{"formula": "hexagonal hafnium cobalt germanide HfCo6Ge6", "sg": "P6/mmm", "case": "uniaxial strain ε = -1.6% along [1-100]", "xc": "PBE", "V/N [Å³ per atom]": 13.1}
{"formula": "hexagonal Cu-Sn compound Cu3Sn", "sg": "P-6m2", "xc": "PET-OMAD-S (machine-learned potential)", "V/N [Å³ per atom]": 15.0, "experiment": "Cu3Sn (Cmcm): volume 14.29 Å³/atom (293 K, diffraction)"}
{"formula": "Ni2In-type rubidium sulphide", "xc": "PBEsol", "remark": "without LO-TO splitting", "highest optical phonon frequency at Γ [1/cm]": 173}
{"formula": "Pd2SeS3", "sg": "Pc", "case": "-0.8% biaxial strain in the (001) plane", "xc": "rev-vdW-DF2", "unit-cell parameter a [Å]": 7.316, "unit cell dimension b [Å]": 5.549, "unit-cell parameter c [Å]": 5.699, "calculated density [g/cm^3]": 5.570, "mean nearest-neighbour distance [Å]": 2.237, "minimum distance from S to its nearest neighbors [Å]": 2.096}
{"formula": "tetragonal STO", "sg": "P4mm", "case": "+1.6% equibiaxial strain in (001)", "xc": "PBEsol", "remark": "doubtful", "hole effective mass (harmonic mean over directions) [mₑ]": 1.148}
{"formula": "tetragonal barium zirconium lead oxide Ba2ZrPbO6", "sg": "P4/mmm", "xc": "PBEsol", "calculated electronic band gap [eV]": 0.57}
{"formula": "tungsten sulfoselenide", "case": "ultrathin sheet", "xc": "LDA", "remark": "doubtful", "electron affinity (EA) [eV]": 3.52}
{"formula": "D022 NbAl3", "sg": "I4/mmm", "xc": "PW91", "DOS near EF (about ±0.2 eV) [states/eV per atom]": 0.136}
{"formula": "monoclinic palladium platinum nickel silicide PdPt2NiSi4", "sg": "Pm", "xc": "revTPSS", "remark": "doubtful: it includes the strain energy of another functional's geometry", "ΔEf [eV/atom]": -0.64}
{"formula": "trigonal antimony(III) oxide", "sg": "P-3m1", "xc": "r2SCAN+D4", "V/N [Å³ per atom]": 14.0, "experiment": "Sb2O3 (Fd-3m): volume 17.17 Å³/atom (diffraction)"}
{"formula": "monoclinic titanium molybdenum nickel silicide Ti2MoNiSi4", "sg": "Pm", "case": "+2.25% shear deformation between [010] and [001]", "xc": "MACE-MPA-0 (machine-learned potential)", "strain energy [meV/atom]": 3.016, "shear stress τ [GPa]": 3.055}
{"formula": "monoclinic Ir-Cu-Al compound IrCuAl5", "sg": "Cm", "xc": "r2SCAN", "average distance from the Ir site to its 11 nearest neighbors [Å]": 2.646}
{"formula": "hexagonal Ba-Au compound BaAu5", "sg": "P6/mmm", "xc": "LDA", "remark": "without LO-TO splitting", "highest optical phonon frequency at Γ [1/cm]": 177}
{"formula": "CdGeN2", "sg": "P3m1", "xc": "PBE", "unit-cell parameter a [Å]": 3.327, "unit-cell parameter c [Å]": 5.825, "calculated density [g/cm^3]": 6.337, "mean nearest-neighbour distance [Å]": 1.950}
{"formula": "Sn2C5Si", "sg": "P3m1", "xc": "PBE", "calculated electronic band gap [eV]": 0.00}
{"formula": "CsAu2Cl3", "sg": "Cmcm", "xc": "PBEsol", "me* [mₑ]": 0.59}
{"formula": "rhombohedral scandium indium aluminum oxide Sc2InAlO6", "sg": "R3", "xc": "r2SCAN", "ΔEf [eV/atom]": -3.15}
{"formula": "orthorhombic manganese cobalt boride MnCoB2", "sg": "Pmn21", "case": "uniaxial strain ε = +1.6% along [100]", "xc": "MACE-MPA-0 (machine-learned potential)", "V/N [Å³ per atom]": 7.8}
{"formula": "KLaCrO4", "sg": "Cmmm", "case": "no spin", "xc": "PBE", "V/N [Å³ per atom]": 13.1}
{"formula": "Hg2ZnSTe2", "sg": "Imm2", "xc": "PBEsol", "ΔEf [eV/atom]": -0.24}
{"formula": "AgCu2Al3", "sg": "Fmm2", "case": "+0.8% biaxial strain in the (001) plane", "xc": "r2SCAN", "V/N [Å³ per atom]": 14.8}
{"formula": "chalcopyrite copper gallium selenide", "case": "-1.6% equibiaxial strain in (001)", "xc": "PBEsol", "strain energy [meV/atom]": 3.093, "average of the two in-plane principal stresses (tension taken as positive) [GPa]": -1.422}
{"formula": "La2ScVO6", "sg": "P4/mmm", "case": "on the lattice of La2ScAlO6", "xc": "PBEsol", "mean nearest-neighbour distance [Å]": 2.090, "average distance from the V site to its 6 nearest neighbors [Å]": 1.933}
{"formula": "tetragonal Ni-Cu-Al compound NiCuAl2", "sg": "P4/mmm", "case": "(001) biaxial strain, ε∥ = +2%, ε⊥ = 0", "xc": "MACE-MPA-0 (machine-learned potential)", "strain energy [meV/atom]": 8.927, "average of the two in-plane principal stresses (tension taken as positive) [GPa]": 5.380}